First-principles data

* Ir₃CoK₄S₈ (R3̄m, #166): r²SCAN n-type DOS effective mass 2.1 mₑ, effective density of states for electrons at T = 300 K 7.4e+19 per cm³, energy distance from the lowest conduction band to the next 0.28 eV, valence-band hole effective mass 1.5 mₑ, hole DOS effective mass 5.5 mₑ, effective density of states in the valence band at 300 K 3.2e+20 per cm³
* Sn₂Sc₆B (Fm3̄m, #225): r²SCAN Sc spin moment magnitude (with SOC) 0.18 μB, total spin moment M_spin with spin–orbit coupling (SOC) 2.20 μB per formula unit
* Bi₂Pd₂Sr (P4/nmm, #129): r2SCAN+rVV10 mean atomic volume 25.2 Å³/atom
* Sc4GeTe2Se (P2/m): r²SCAN real part of the dielectric constant at a wavelength of 633 nm 5.5, imaginary permittivity ε″ at 633 nm 11
* ScMg3Zn8 (P3m1): r²SCAN Sc 3d orbital occupancy per atom 2.4, mean energy of the filled scandium 3d states measured from the Fermi level -1.68 eV, Zn 3d orbital occupancy per atom 10, mean energy of the filled zinc 3d states measured from the Fermi level -7.78 eV
* GaIn₆Mg₁₀ (P3̄1m, #162): r²SCAN Ga 4p orbital occupancy per atom 2.8, mean energy of the filled gallium 4p states measured from the Fermi level -2.52 eV
* InCu₄La (F4̄3m, #216): r2SCAN + SOC r2SCAN gap with SOC 0.11 eV
* BiEu₂Rb₂Sb (P4mm, #99): HSE computed smallest direct band-gap energy Eg,dir 1.54 eV
* Li5Mn3O8 (P1): r2SCAN+U electron band mass 5.00 mₑ
* V₂SrO₂F₈ (C2/m, #12): r2SCAN + SOC SOC-induced valence-band spin splitting 0.00 meV, valence-band spin-splitting coefficient α 0.00 eV Å, conduction band spin-splitting energy 0.00 meV, linear spin-splitting coefficient of the conduction band 0.00 eV Å
* MgMnO₂H₂Cl₂ (P3m1, #156): r2SCAN+U+rVV10 shifted to the HSE06 gap n⊥c (λ = 589 nm) 1.77, RI at 589 nm (along c) 1.78
* Ag₃Ca₃AsP₂ (P6̄2m, #189): r²SCAN electric field gradient Vzz at Ca 1.04 ×10²¹ V/m², EFG asymmetry parameter η at the Ca site 0.35, magnitude of e²qQ/h at the Ca site 1.02 MHz, maximum calcium nuclear quadrupole resonance (NQR) frequency 0.216 MHz, electric field gradient Vzz at Ag 3.83 ×10²¹ V/m², EFG asymmetry parameter η at the Ag site 0.23
* SrCuAlS3 (P21/m): r²SCAN Pugh's ductility index (B/G) 1.78, longitudinal sound velocity vL 5.45 km s⁻¹, transverse speed of sound 3.09 km s⁻¹, average acoustic velocity 3.44 km s⁻¹, θD 381 K, κ_min 0.90 W/m·K
* YPSe₂S₂ (P1̄, #2): HSE computed band gap 2.28 eV
* CuPd2F6 (P42/mnm): r²SCAN effective mass of electrons in the (001) plane 2.5 mₑ, me*[001] 21 mₑ
* Ni₃ScSr₂As₄ (P4̄m2, #115): r²SCAN reflection dip wavelength λ_dip 520 nm, reflectivity at the dip 34 %
* Cu₂CaO₃ (Pmmn, #59): r²SCAN max. atomic-sphere spin moment ms 0.51 μB [expt.: ordered moment 0.2 μB (for Cu)]
* NiK₂Br₂Cl₂ (Fmmm, #69): r2SCAN+U+rVV10 shortest Ni–Cl bond length 2.31 Å, shortest Ni–Br bond length 2.46 Å, shortest K–Cl bond length 3.15 Å
* CoCrV₄ (P4/mmm, #123): r²SCAN ħω_p (intraband, unscreened) 4.58 eV, minimum Drude plasma frequency over polarization directions 3.59 eV, energy of the lowest-lying plasmon 12.69 eV, solar absorptance at zero transmittance 38 %, daylight transmittance of a 10 nm film 15 %, width of the hyperbolic frequency range 0.00 eV
* PtH₁₄C₁₀O₄ (P1̄, #2): r2SCAN+rVV10 ΔEf -0.32 eV/atom [expt.: formation enthalpy -686.9 kJ/mol (298.15 K, solution reaction calorimetry)]
* PdFe₄W (F4̄3m, #216): r²SCAN (remark: metallic, and in good metals electrons carry most of the heat) Pugh's ductility index (B/G) 1.89, longitudinal sound velocity vL 5.32 km s⁻¹, transverse speed of sound 2.96 km s⁻¹, average acoustic velocity 3.30 km s⁻¹, θD 421 K, κ_min 1.2 W/m·K
* Cr3MoSe8 (Pm): r2SCAN+rVV10 elastic constant C46 -3.1 GPa
* C₆H₈AgBrN₂ (P2₁/c, #14): r2SCAN+rVV10 elastic constant C44 5.1 GPa, elastic constant C55 11.6 GPa, elastic constant C66 5.0 GPa, elastic constant C15 -2.5 GPa, elastic constant C25 -5.5 GPa, elastic constant C35 -3.6 GPa
* Co₂Ca₂As₂N (C2/m, #12): r²SCAN elastic constant C46 4.1 GPa